DFT results

| crystal | space group | system | functional | result | measured |
|---|---|---|---|---|---|
| ditantalum boride (Ta2B) | I4/m | (103)-oriented surface | r2SCAN meta-GGA | surface energy σ 3.4 J/m^2 | - |
| Ca2SiO4 | Imma | - | r2SCAN+rVV10 | bulk modulus 138 GPa | Ca2SiO4 (P21/c): bulk modulus = 103 GPa (powder) |